Computed values

* intermetallic PdAu2In [P3m1], -1.5% [11-20] uniaxial strain: r2SCAN atomic volume 18.2 Å^3/atom
* iron germanide FeGe2 [P4/mmm], AFM stacking of FM (001) layers: r2SCAN atomic volume 14.9 Å^3/atom
* glaserite-type ErK3O8V2 [P-3m1]: PBEsol atomic volume 16.0 Å^3/atom; vs expt.: volume = 16.26 Å³/atom (293 K, diffraction)
* intermetallic PtAgNi2Al4 [Amm2]: MACE-MPA-0 (machine-learned potential) atomic volume 13.8 Å^3/atom
* calcium lead oxide CaPb2O5 [C2/c]: HSE06 atomic volume 15.5 Å^3/atom
* cesium rhodium fluoride Cs2RhF6 [P-3m1]: PBEsol atomic volume 18.3 Å^3/atom
* Ge3La4Se3Y2 [C2/m]: PBEsol atomic volume 27.1 Å^3/atom
* Br4H2LuSc [P-6]: rev-vdW-DF2 atomic volume 20.1 Å^3/atom
* intermetallic Co4PtPdNi2 [Cmmm], at p = 10 GPa: r2SCAN atomic volume 11.5 Å^3/atom
* lead copper platinum oxide PbCuPt2O6 [Cmmm]: LDA (remark: doubtful) atomic volume 11.9 Å^3/atom
* C14H10N2 [P21/c], at p = 1 GPa: HSE06+D3(BJ) atomic volume 8.5 Å^3/atom; vs expt.: C14H10N2 (P21/c) at ambient pressure: volume = 9.51 Å³/atom (296 K, diffraction)
* CoLaPSi [P4/nmm]: HSE06 atomic volume 18.9 Å^3/atom